c-boron nitride, -2.4% uniaxial strain along [110] by non-SCC DFTB (tight binding) -> hole mass (harmonic mean over directions) 0.612 m_e, energy relative to the unstrained cell 8.195 meV/atom, uniaxial stress, positive in tension -17.89 GPa
PtRhCu2 [I4/mmm], on the lattice of Ru2RhPt by r²SCAN -> resistivity times mean free path, ρλ (in the basal plane) 6.098 10⁻¹⁶ Ω m², resistivity times mean free path, ρλ (along c) 8.851 10⁻¹⁶ Ω m²
1T-tin disulfide by PBE+D3(BJ) -> lattice constant a 3.668 Å, lattice constant c 5.782 Å, density 4.507 g/cm³, mean distance to the nearest neighbour 2.583 Å, shortest distance from Sn to its first shell of neighbours 2.583 Å, longest distance from Sn to its first shell of neighbours 2.583 Å [expt.: a = 3.646, c = 5.88 Å (CdI2 type), density = 4.5 g/cm³ (hexagonal)]
cubic antiperovskite Ca3NSb, -3% biaxial strain in the (111) plane by PET-OMAD-S (machine-learned potential) -> volume 21.1 Å³ per atom [expt.: unstrained Ca3NSb (Pm-3m): volume = 22.87 Å³/atom (diffraction)]
AlBAs2 [P-4m2], +1% biaxial strain in the (001) plane by GW (G₀W₀@PBE) -> computed smallest direct gap 1.256 eV
gamma-CuTi-type AgZr by PBEsol -> resistivity times mean free path, ρλ (in the basal plane) 11.54 10⁻¹⁶ Ω m², resistivity times mean free path, ρλ (along c) 15.31 10⁻¹⁶ Ω m²
Hf2TiZrN4 [I-4m2] by PET-MAD-S 1.6 (machine-learned potential) -> volume 11.3 Å³ per atom
HfTaCN [P4/mmm] by PBEsol -> elastic constant C13 120.9 GPa, elastic constant C33 665.8 GPa, elastic constant C44 152.8 GPa, Poisson's ratio (Hill average) 0.236, longitudinal speed of sound in a polycrystal 6.381 km/s, transverse speed of sound in a polycrystal 3.750 km/s
rutile tin dioxide [P4_2/mnm], at 1.5 GPa by HSE06 -> computed smallest direct gap 2.720 eV [expt.: SnO2 (rutile, P42/mnm) at ambient pressure: band gap = 3.7 eV (0 K)]
MoNb2N3 [P-6m2] by r²SCAN -> density of states within about 0.2 eV of the Fermi level 0.368 states/eV per atom
NaTlO2 [R-3m] by PET-MAD-S 1.6 (machine-learned potential) -> volume 13.4 Å³ per atom
AlB2-type zirconium diboride [P6/mmm] by PBEsol -> lowest optical phonon at the zone centre (negative if imaginary) 461.7 cm⁻¹, resistivity from phonons at 300 K (in the basal plane) 4.494 μΩ cm, resistivity from phonons at 300 K (along c) 5.641 μΩ cm, electron-phonon coupling constant λ 0.115, electrons' mean free path at 300 K 50.84 nm [expt.: resistivity = 9.2 μΩ cm (AlB2 type, 293 K), resistivity = 9.2 μΩ cm (298 K)]
cadmium fluoride [P4_2/mnm] by PET-OMat-S (machine-learned potential) -> volume 16.1 Å³ per atom [expt.: CdF2 (Fm-3m): volume = 13.03 Å³/atom (diffraction)]
α-germanium, at 1.5 GPa by PET-OMAD-S (machine-learned potential) -> shear modulus (Hill average) 39.73 GPa, Young's modulus (Hill average) 100.5 GPa, elastic constant C11 109.2 GPa, elastic constant C12 52.13 GPa, elastic constant C44 49.57 GPa, Poisson's ratio (Hill average) 0.265 [expt.: Ge (Fd-3m) at ambient pressure: shear modulus = 52 GPa (300 K), Young's modulus = 141 GPa (orientation average), Poisson's ratio = 0.278 (close to -s12/s11, cube-axis value); Ge (cubic, Fd-3m) at ambient pressure: C44 = 67 GPa (single crystal, 298 K, adiabatic); Ge (diamond, Fd-3m) at ambient pressure: C11 = 129 GPa, C12 = 48 GPa]
lanthanum aluminum germanide [I4_1md], +1.2% biaxial strain in the (001) plane by revPBE -> computed band gap 0.00 eV [expt.: unstrained LaAlGe (body-centred tetragonal, LaPtSi type, I41md): band gap = 0 eV (metallic, no gap)]
AgZn2 [I4/mcm] by WC -> density of states within about 0.2 eV of the Fermi level 0.291 states/eV per atom
AlGa2SbAs2 [I-4m2] by HSE06@PBE -> computed band gap 0.98 eV
Mo2Zr2CN [I-4m2], on the lattice of Ti2Mo2CN by r²SCAN -> resistivity times mean free path, ρλ (along c) 18.63 10⁻¹⁶ Ω m²
Mg3ZnO4 [P4/mmm] by PBEsol -> bulk modulus 165 GPa
Al3Pt2 [P-3m1], -1.5% biaxial strain in the (0001) plane by PBEsol -> resistivity from phonons at 300 K (in the basal plane) 5.116 μΩ cm, resistivity from phonons at 300 K (along c) 8.958 μΩ cm, electron-phonon coupling constant λ 0.165, electrons' mean free path at 300 K 30.77 nm
NbMo2 [P-3m1] by PBE -> computed band gap 0.00 eV
B2 YAu by PET-OMAD-S (machine-learned potential) -> volume 22.3 Å³ per atom [expt.: volume = 22.54 Å³/atom (diffraction)]
tantalum phosphide [P-6m2] by LDA -> volume 15.3 Å³ per atom
rock-salt sodium fluoride by PET-OMat-S (machine-learned potential) -> volume 12.9 Å³ per atom [expt.: volume = 12.49 Å³/atom (341 K, diffraction)]